cubic ruthenium monosilicide (space group #216) by r2SCAN-L => atomic volume 18.7 Å3/atom
cubic MgZrRu$_4$ (space group #216), cell parameters taken from MgZrCo$_4$ by PBEsol+SOC => near-Fermi-level density of states (DOS, window half-width ≈ 0.2 eV) 0.850 states/eV per atom
CoSn2 (space group I4/mcm), +1.2% uniaxial strain along [100] by r2SCAN => atomic volume 18.1 Å3/atom; vs measured: unstrained CoSn2 (I4/mcm): volume 18.42 Å³/atom (diffraction)
PNO (space group Cc) by HSE06 => calculated bandgap 6.74 eV
trigonal GaAl$_3$N$_2$P$_2$ (space group #156) by HISS => atomic volume 15.1 Å3/atom
tetragonal LaCo$_2$B$_2$ (space group #139), under an applied pressure of 3 GPa by SG4 => near-Fermi-level density of states (DOS, window half-width ≈ 0.2 eV) 0.424 states/eV per atom, direction-averaged ω$_p$ 4.009 eV, intraband plasma energy for polarisation parallel to the basal plane 3.592 eV, Drude plasma frequency for light polarized along c 4.733 eV, orientationally averaged ρλ figure of merit 13.45 10⁻¹⁶ Ω m², ρ$_{0λ}$ within the basal plane 16.23 10⁻¹⁶ Ω m²
CuPt-ordered GaAlAs2 (space group R3m), at 1 GPa by HSE06 => calculated direct band gap 1.833 eV
cubic YZrF$_6$ (space group #225) by HSE06 => E$_f$ -3.82 eV atom⁻¹
antiperovskite Ca₃AuN, +2.4% uniaxial deformation along [001], cell otherwise fixed by r2SCAN => near-Fermi-level density of states (DOS, window half-width ≈ 0.2 eV) 0.510 states/eV per atom, total energy per atom referenced to zero strain 4.479 meV/atom, axial stress under uniaxial loading (tensile positive) 2.545 GPa
rhombohedral Ca$_2$BN$_2$Br (space group #166) by MS-B86bl => atomic volume 19.5 Å3/atom
orthorhombic TaPd$_2$ (space group #71), +2.4% biaxial strain parallel to (001) by PET-OMat-S (machine-learned potential) => total energy per atom referenced to zero strain 18.06 meV/atom, average in-plane stress (tensile positive) 7.323 GPa
tetragonal CoNiGa$_2$ (space group #123) by HSE06 => E$_f$ -0.39 eV atom⁻¹
hexagonal Hf$_2$GaO (space group #194) by PBEsol => K$_0$ 163 GPa
hexagonal ZrMo$_2$N$_3$ (space group #187) by HSE06 => atomic volume 10.4 Å3/atom
tetragonal PbSiGe$_6$ (space group #82) by rMS-RPBEl => calculated bandgap 0.00 eV
tetragonal YScIn$_2$N$_4$ (space group #139), under an applied pressure of 8 GPa by HSE06 => length of lattice vector a 4.621 Å, c 9.199 Å, volumetric mass density 7.094 g cm⁻³, average nearest-neighbor distance ⟨d$_{NN}$⟩ 2.268 Å
rhombohedral Cs$_5$H$_4$F (space group #166) by r2SCAN+D3(BJ) => atomic volume 30.4 Å3/atom
rock-salt HfN (space group Fm-3m), +3.6% shear strain between [001] and [110] by vdW-DF3-opt2 => near-Fermi-level density of states (DOS, window half-width ≈ 0.2 eV) 0.301 states/eV per atom, mean magnitude of the group velocity on the Fermi surface 10.80 10⁵ m/s, total energy per atom referenced to zero strain 5.791 meV/atom, τ 4.322 GPa
monoclinic RbO$_2$F$_2$ (space group #12) by AM05 (remark: doubtful: it relaxed to a cell whose proportions differ from the given one's by over 8%; without LO-TO splitting) => top zone-centre optical mode 1565 1/cm
monoclinic Rb$_2$Ag$_2$ThO$_4$ (space group #12) by MACE-MPA-0 (machine-learned potential) => atomic volume 20.4 Å3/atom
Ca2Cu2SiGe (space group P-6m2) by PBEsol => volumetric mass density 4.331 g cm⁻³, average nearest-neighbor distance ⟨d$_{NN}$⟩ 2.608 Å, length of lattice vector a 4.082 Å, c 8.181 Å, average of the 3 shortest interatomic distances from the Cu site 2.357 Å
Li₃LuAs₂ (space group P3̄m1) by HSE06 (remark: doubtful: it includes the strain energy of another functional's geometry) => E$_f$ -1.11 eV atom⁻¹
Al3GaO4 (space group P1), +2.4% uniaxial strain along [001] by r2SCAN => lowest optical phonon frequency at Γ (imaginary shown as negative) 152.2 1/cm, mean electronic dielectric constant ε$_∞$ 3.913, mean long-wavelength refractive index 1.978
tetragonal BaGa$_2$Sb (space group #99) by PBEsol (remark: without LO-TO splitting) => top zone-centre optical mode 167 1/cm
tetragonal Sr$_4$CuAu (space group #123) by PET-OMat-S (machine-learned potential) => atomic volume 37.8 Å3/atom
rhombohedral Ga$_4$PAs$_2$Sb (space group #160) by PBEsol => lowest optical phonon frequency at Γ (imaginary shown as negative) 41.06 1/cm
hexagonal Hf$_2$AlB$_6$ (space group #191) by MACE-MPA-0 (machine-learned potential) (remark: without LO-TO splitting) => top zone-centre optical mode 683 1/cm
tetragonal SnSiGe$_2$ (space group #115) by PET-OMAD-S (machine-learned potential) => atomic volume 24.6 Å3/atom
tetragonal GeTa$_2$C$_2$Sn (space group #119) by HISS => near-Fermi-level density of states (DOS, window half-width ≈ 0.2 eV) 0.543 states/eV per atom
trigonal CaAl$_2$C$_2$ (space group #164), under an applied pressure of 2 GPa by optPBE-vdW => atomic volume 13.0 Å3/atom
rhombohedral MnHfH$_6$ (space group #166) by r2SCAN => near-Fermi-level density of states (DOS, window half-width ≈ 0.2 eV) 0.154 states/eV per atom, spin polarization ratio near the Fermi energy -99.59 %, largest on-site spin moment 1.048 μ_B
tetragonal Pt$_2$IrSi$_3$ (space group #123) by PBEsol+SOC => near-Fermi-level density of states (DOS, window half-width ≈ 0.2 eV) 0.429 states/eV per atom